Computed values

| crystal | symmetry | functional | result | observed |
|---|---|---|---|---|
| Hf2N2S | P-3m1 | HSE | calculated smallest direct band-gap energy E_g,dir 2.98 eV; density 9.74 g/cm3; energy above the convex hull of competing phases 17 meV/atom | - |
| ThOSe | P4/nmm | HSE | calculated smallest direct band-gap energy E_g,dir 1.57 eV | band gap = 1.65 eV (single crystal, single-crystal optical absorption) |